DFT-PBEsol run on CrB-type BaPb (Cmcm) finished: volume = 40.0 Å³ per atom
DFT-PBEsol run on (11-20) rhombohedral In₂PSb surface (R-3m), d_slab = 7.9 Å finished: work function = 4.55 eV
DFT-PBE run on tetragonal MnIn₂O₄ (I4₁/amd) finished: largest spin moment on one atom = 3.991 μB
DFT-PBE run on hexagonal Mg₂Ti₃O₈ (P6₃mc), neutral vacant Mg site (4-fold site), supercell size: 26 atoms, reference: pure elements (remark: doubtful: it includes the strain energy of another functional's geometry) finished: defect formation energy = 8.14 eV
AM05 run on rhombohedral Si₃GeO₈ (R-3), Sb at the Si position, on 1 of 6 sublattice sites (remark: doubtful: the moment doesn't fit the electron count, so bands are partly filled on this k-mesh) finished: net spin moment of the cell = 0.759 μB, largest spin moment on one atom = 0.228 μB
Stillinger-Weber (force field) run on rhombohedral Cd₃HgSSe₃ (R3m) finished: elastic constant C44 = 27.37 GPa, highest zone-centre vibration of the computed cell = 345.4 cm⁻¹, Poisson's ratio (Hill average) = 0.272, longitudinal speed of sound in a polycrystal = 3.917 km/s, transverse speed of sound in a polycrystal = 2.192 km/s, elastic Debye temperature = 242.0 K
revPBE+D3 run on GaAl2Sb3 (Imm2), (100) surface, 8.7 Å film finished: ionization potential = 4.51 eV
DFT-r2SCAN run on (110) cubic ZrSiO₄ surface (F-43m), d_slab = 11.7 Å (remark: doubtful: it includes the strain energy of another functional's geometry) finished: surface energy = 1.53 J/m²
DFT-r2SCAN run on rhombohedral NaLiNb₂O₆ (R3), neutral vacant Li site, supercell size: 40 atoms, reference: pure elements finished: defect formation energy = 5.43 eV
PW91 run on (110) α-W surface, d_slab = 8.9 Å (remark: doubtful: it includes the strain energy of another functional's geometry) finished: surface energy = 3.14 J/m² [experiment: W (Im-3m): mean surface energy = 2.9 J/m²]
PBEsol+D3 run on monoclinic Zn₂GeSiN₄ (Pc), neutral Ge-on-Zn antisite defect (site 2 of 2), supercell size: 32 atoms, reference: pure elements (remark: doubtful: it includes the strain energy of another functional's geometry) finished: defect formation energy = 3.11 eV
r2SCAN+rVV10 run on (110) chalcopyrite BeSnAs₂ surface (I-42d), d_slab = 15.8 Å finished: electron affinity = 4.57 eV
DFT-r2SCAN run on tetragonal Pt₅HgP (P4/mmm), Fe at the Pt position (12-fold site), on 1 of 20 sublattice sites finished: density of states within about 0.4 eV of the Fermi level = 0.406 states/eV per atom, spin polarisation near the Fermi level = -16.13 %, net spin moment of the cell = 3.55 μB, largest spin moment on one atom = 3.367 μB
PET-OMat-S+D3(BJ) (machine-learned potential) run on orthorhombic Ge₃Si₃N₈ (Imm2), Sb at the Si position (6-fold site), on 1 of 6 sublattice sites finished: substitution energy = 4.71 eV
DFT-PBE run on tetragonal Al₂AsP (P-4m2), S at the P position, 10% S doping finished: lattice constant a = 3.977 Å, lattice constant c = 5.597 Å, mean distance from the doped site to its 4 nearest neighbours = 2.465 Å, change in volume per atom = -0.369 %
PET-OMAD-S (machine-learned potential) run on Ga2Ta3 (P4/mbm), (100) surface, 3.4 Å film finished: surface energy = 2.74 J/m²
DFT-HSE06 run on MgSe, thin (11-20)-oriented layer, approx. thickness 8 Å, S instead of the outermost Se finished: electron affinity = 2.90 eV
DFT-PBE run on monoclinic ScBi₂SbTe₆ (Cm), 2D sheet, 2-layer slab (remark: doubtful) finished: electron affinity = 3.94 eV
PW91 run on (001) tetragonal InGaBi₂ surface (P4₂/nmc), d_slab = 4.9 Å (remark: doubtful) finished: density of states within about 0.2 eV of the Fermi level = 0.364 states/eV per atom
HSE06@PBE run on (001) anatase HfO₂ surface (I4₁/amd), d_slab = 5.2 Å finished: calculated band gap = 5.37 eV [experiment: bulk HfO2 (amorphous): band gap = 5.7 eV (electron energy loss spectroscopy)]
TPSS run on Mg2LaTe3F (P-6m2), neutral La vacancy, under +1.6% of biaxial strain in the (0001) plane (on the ordered crystal's own axes), 28-atom cell, from the pure elements (remark: doubtful: it includes the strain energy of another functional's geometry) finished: defect formation energy = 7.07 eV
HSE06@PBE run on Y2O2Se (I4/mmm) finished: calculated band gap = 3.15 eV
DFT-r2SCAN run on monoclinic In₂Ga₃As₅ (Cm) finished: shortest distance between two atoms = 2.448 Å
DFT-PBE run on fcc Fe (Fm-3m), (001) surface, 3.5 Å film (remark: not the ground state) finished: mean distance to the nearest neighbour = 2.463 Å, distance between the film's outermost nuclei = 1.883 Å, shortest distance between two atoms = 2.463 Å
DFT-PBE run on MnP-type NiSi finished: energy of formation = -0.51 eV per atom [experiment: formation enthalpy = -0.447 eV/atom]
DFT-r2SCAN run on hexagonal IrAl₅Cu (P-6m2) finished: density of states within about 0.4 eV of the Fermi level = 0.378 states/eV per atom
PBEsol+D3(BJ) run on CuO (P42/mmc) finished: density of states within about 0.4 eV of the Fermi level = 0.548 states/eV per atom
revPBE run on Si₃C, thin (11-20)-oriented layer, ca. 8 Å thick finished: work function = 4.51 eV
vdW-DF-cx run on ZrO2 (Pca21), (100) surface, 5.3 Å film (remark: doubtful: it includes the strain energy of another functional's geometry) finished: surface energy = 1.56 J/m² [experiment: ZrO2 (amorphous): mean surface energy = 0.7 J/m² (surface enthalpy, derived from experimental data)]
DFT-PBE run on trigonal SnSiC₂ (P3m1), In at the Sn position (site 2 of 3), on 1 of 9 sublattice sites finished: lattice constant a = 3.341 Å, lattice constant c = 16.60 Å, mean distance from the doped site to its 4 nearest neighbours = 2.183 Å, change in volume per atom = 0.033 %
DFT-PBE run on CdHgS2 (P3m1), (11-20) surface, 6.2 Å film finished: surface energy = 0.26 J/m²
DFT-PBEsol run on rhombohedral NaLiTa₂O₆ (R3) finished: static permittivity = 17.5